DFT results

Al4AsIn2N5 (space group P3m1), Ga incorporated on the In sublattice (site 1 of 2), on 1 of 6 sublattice sites by r2SCAN → cell parameter a 3.345 angstrom, c-axis length 16.80 angstrom, mean dopant–neighbour distance over the 4 closest atoms 1.955 angstrom, per-atom volume change ΔV/V_0 -1.916 %
AgInSn (space group R3m), (11-20) surface, 6.7 Å film by r2SCAN+SOC (remark: doubtful) → workfunction 4.14 eV
Cu2GeS3 (space group Imm2), Bi incorporated on the S sublattice (next to 2 Cu and 2 Ge), on 1 of 15 sublattice sites by r2SCAN+SOC → average DOS within approximately ±0.4 eV of the Fermi level 0.187 states/eV per atom
AlGaMgS2SeTe (space group P1) by HSE06 → ρ 3.643 g/cc, mean distance to the closest neighbouring atom 2.366 angstrom, cell parameter a 5.670 angstrom, b lattice parameter 5.920 angstrom, c-axis length 6.567 angstrom, Se–neighbour distance averaged over the 3 closest atoms 2.465 angstrom
In2CuGa (space group P4/mmm) by PBEsol → average DOS within approximately ±0.4 eV of the Fermi level 0.403 states/eV per atom
MnN3SrZr (space group P21/m) by PBEsol → incompressibility 105 GPa
Se4SiZr (space group I41/a) by PBEsol → heat of formation -0.72 eV atom⁻¹
hcp Ni, substitutional Pt atom, on 1 of 36 sublattice sites by PET-OMat-S (machine-learned potential) → energy of substitution -0.14 eV
HfPt9Sn2 (space group P4/mmm), Au incorporated on the Pt sublattice (site 3 of 4), on 1 of 36 sublattice sites by r2SCAN+SOC → average DOS within approximately ±0.4 eV of the Fermi level 0.263 states/eV per atom
Br6Tl2Zr (space group R-3), Pb incorporated on the Tl sublattice, on 1 of 8 sublattice sites by r2SCAN+rVV10 → total magnetization of the cell 1 μB, maximum local spin moment 0.180 μB
Ga (space group Cmcm) by SCAN → average DOS within approximately ±0.4 eV of the Fermi level 0.322 states/eV per atom
Hf3ZrC2N2 (space group C2/m) by PBEsol → volume 12.0 Å3/atom
AlIn2(001) slab (space group C2/c), thickness t = 11.1 Å by r2SCAN+D3(BJ)-ATM+SOC (remark: doubtful) → average DOS within approximately ±0.2 eV of the Fermi level 0.463 states/eV per atom
Ba2LaO6Ta (space group R-3) by TM → calculated maximum gap around the Fermi energy 3.757 eV, calculated HOMO-LUMO gap 3.757 eV
Cu2Pd (space group I4/mmm) by TM → average DOS within approximately ±0.2 eV of the Fermi level 0.285 states/eV per atom, mean Fermi speed 8.333 10⁵ m/s
BiPdSe (space group P3m1), neutral interstitial N, 27-atom host supercell by r2SCAN → largest host-atom relaxation distance 1.494 angstrom
BaCu5P2Pd (space group P4/mmm) by HISS → average DOS within approximately ±0.4 eV of the Fermi level 0.172 states/eV per atom
CuIn2Sn2 (space group C2/c), (010) surface, 11.5 Å film by r2SCAN (remark: doubtful: it includes the strain energy of another functional's geometry) → surface energy per unit area 0.37 J m⁻²
In3GaP4 (space group R3m), neutral P vacancy (site 3 of 8), 48-atom cell, from the pure elements by SevenNet-l3i5+D3(BJ) (machine-learned potential) → defect formation enthalpy ΔH_f 1.72 eV
Ca4Sr3 (space group I4/mmm) by r2SCAN → heat of formation 0.02 eV atom⁻¹
ordered MoTeSe0.5S0.5, free-standing 2D crystal by PBEsol (remark: doubtful) → electron affinity (EA) 3.84 eV
Al3AuSi2Y3(10-10) slab (space group P-62m), thickness t = 17.9 Å by r2SCAN → average DOS within approximately ±0.2 eV of the Fermi level 0.394 states/eV per atom
ordered In0.375Ga0.625P0.25As0.75 (space group P1), neutral vacant P site (site 2 of 2), 32-atom host supercell by PBEsol → calculated HOMO-LUMO gap 0.000 eV
n = 2 Ruddlesden–Popper O7Sr3Ti2 by GW (G₀W₀@r2SCAN) → calculated energy band gap 3.70 eV; vs experimental value: band gap = 3.2 eV (layered perovskite)
ordered Sr0.75Ca0.25S (space group P4/mmm), N incorporated on the S sublattice (next to 6 Sr), on 1 of 16 sublattice sites by HSE06 → calculated HOMO-LUMO gap 2.026 eV, total magnetization of the cell 1 μB, maximum local spin moment 0.872 μB
Cr8N (space group P42/mnm) by PBEsol → lowest ω_opt(Γ) (< 0 if imaginary) 125.5 1/cm
YbIn3 (space group Pm-3m), (111) surface, 10.5 Å film by PBEsol (remark: doubtful) → average DOS within approximately ±0.2 eV of the Fermi level 1.319 states/eV per atom
Ba4S12Sn3Te (space group Pm) by PBEsol → median photon energy hν for optical transitions 4.577 eV, energy of mixing ΔE_mix (reference states: BaTeS3 and BaSnS3, both in space group Pnma) 11.56 meV per atom
FO3SeY (space group P21/c), Ga incorporated on the Se sublattice, on 1 of 4 sublattice sites by r2SCAN → total magnetization of the cell 1 μB, maximum local spin moment 0.279 μB
wurtzite AlSb (space group P63mc) by PET-OMAD-S+D3(BJ) (machine-learned potential) → second-order elastic constant C44 23.56 GPa, ν_H 0.284, aggregate compressional wave velocity V_P 4.561 km s⁻¹, S-wave velocity of the polycrystalline material 2.505 km s⁻¹, Θ_D (elastic) 273.2 K; vs experimental value: AlSb (F-43m): Poisson's ratio = 0.268 (isotropic average of measured elastic constants), longitudinal speed of sound = 4.85 km/s (298 K), transverse speed of sound = 2.84 km/s; AlSb (zincblende, F-43m): Debye temperature = 292 K (300 K)
Ga2SbS4 (space group I4/m) by SCAN (remark: doubtful: it includes the strain energy of another functional's geometry) → heat of formation -0.50 eV atom⁻¹
CF2Y2(11-20) slab (space group P-3m1), thickness t = 10.9 Å by r2SCAN → surface energy per unit area 1.59 J m⁻²